Computed values

- CaSnO2 (space group P4mm): LDA (remark: doubtful: it includes the strain energy of another functional's geometry) formation energy -2.23 eV/atom
- CuAu-I AlGaAs<sub>2</sub>, (001) in-plane biaxial strain of -0.5%: LDA calculated direct gap E<sub>g</sub>,dir 1.075 eV
- L12 ZnPt<sub>3</sub> (space group Pm-3m), +1% uniaxial deformation along [001]: PBE DOS near E<sub>F</sub> (about ±0.2 eV) 0.900 states/eV per atom, energy difference ΔE with respect to the unstrained lattice 0.578 meV/atom, uniaxial stress (tension positive) 1.270 GPa
- CoAu2InBi (space group P3m1): SevenNet-l3i5 (machine-learned potential) C<sub>44</sub> 8.14 GPa, ν<sub>H</sub> 0.393, longitudinal wave velocity of the polycrystalline aggregate 2.065 km s⁻¹, transverse sound velocity v<sub>t</sub> of the polycrystalline aggregate 0.867 km s⁻¹, Θ<sub>D</sub> (elastic) 102.8 K
- AlCo<sub>4</sub>SiO<sub>8</sub> (space group F-43m), +2.4% uniaxial deformation along [111]: r2SCAN net magnetization 0.93 μB/atom
- Hf<sub>2</sub>SSe<sub>2</sub>Te (space group Cm), +1.2% uniaxial deformation along [001]: LDA (remark: doubtful) DOS near E<sub>F</sub> (about ±0.4 eV) 0.157 states/eV per atom
- NbWSe3Te (space group P3m1), +0.75% biaxial strain in the (0001) plane: LDA calculated E<sub>gap</sub> 0.00 eV
- RuScP (space group P-62m), (0001) in-plane biaxial strain of +2%: PW91 DOS near E<sub>F</sub> (about ±0.2 eV) 0.354 states/eV per atom
- fcc Rh: LDA total DOS at the Fermi energy 1.226 states/eV per atom, average Fermi velocity 6.417 10⁵ m/s, isotropic shear modulus μ (Hill approximation) 183.8 GPa, Hill Young's modulus E<sub>H</sub> 462.5 GPa, C<sub>11</sub> 503.1 GPa, C<sub>12</sub> 227.1 GPa [experimental value: shear modulus 149 GPa, Young's modulus 386 GPa (fcc), C11 413 GPa (fcc, 300 K), C12 194 GPa (single crystal)]
- PbZnS2 (space group P-6m2), at 1.5 GPa: rev-vdW-DF2 volume strain ε<sub>V</sub> -7.275 %
- C14 Fe<sub>2</sub>Sc, (0001) in-plane biaxial strain of +1%: LDA net magnetization 0.71 μB/atom [experimental value: Fe2Sc (P63/mmc): net moment 0.773 μB/atom (at 4 K, from magnetisation isotherms, on a powder)]
- D022 Pd<sub>3</sub>Nb: r2SCAN volume per atom 15.3 Å³/atom [experimental value: volume 14.90 Å³/atom (diffraction)]
- MnCrO<sub>4</sub> (space group Cmmm): PBE DOS near E<sub>F</sub> (about ±0.2 eV) 0.310 states/eV per atom, DOS spin polarization near E<sub>F</sub> -77.31 %, maximum site-projected spin moment 2.233 Bohr magnetons
- GeSc<sub>2</sub>Se<sub>2</sub>Te<sub>2</sub> (space group Pmm2): PBE formation energy -0.97 eV/atom
- CuAl3 (space group P4/mmm): r2SCAN volume per atom 14.6 Å³/atom
- Pd2ZnBi (space group Fm-3m), on the lattice of Pd2AgBi: PBE bulk modulus B 93 GPa
- Co<sub>6</sub>WNb (space group P-6m2), ferromagnetic: r2SCAN calculated E<sub>gap</sub> 0.00 eV
- GaIn<sub>3</sub>Te<sub>4</sub> (space group Cm): PET-OMAD-S+D3(BJ) (machine-learned potential) (remark: without LO-TO splitting) ω<sub>max</sub>(Γ) 238 1/cm
- MoO<sub>2</sub> (space group I4<sub>1</sub>/amd): r2SCAN+D3(BJ) formation energy -1.92 eV/atom [experimental value: MoO2 (P21/c): formation enthalpy -588.9 kJ/mol (298 K)]
- MoW<sub>3</sub>S<sub>6</sub>Se<sub>2</sub> (space group P3m1), uniaxially strained by +3% along [11-20], zero transverse strain: PBE+D3(BJ) electron effective mass m* 0.63 m_0
- SnSi<sub>2</sub>C<sub>3</sub> (space group P3m1): PBEsol (remark: without LO-TO splitting) ω<sub>max</sub>(Γ) 866 1/cm
- PtNiGeSi (space group Pmn21), +2.25% biaxial strain in the (100) plane: PBEsol unit cell dimension a 3.428 Å, unit-cell edge length b 5.571 Å, cell parameter along the c axis 6.008 Å, ρ 10.26 g/cm^3, mean nearest-neighbour (NN) spacing 2.379 Å, distance from nickel to the closest atom in its first coordination shell 2.417 Å
- Al<sub>3</sub>As<sub>2</sub>Sb (space group Imm2): LDA (remark: without LO-TO splitting) ω<sub>max</sub>(Γ) 359 1/cm
- V<sub>2</sub>Se<sub>3</sub>Te (space group P3m1), lattice fixed to that of Ta<sub>2</sub>Se<sub>3</sub>Te: PBE+D3(BJ) net magnetization 0.29 μB/atom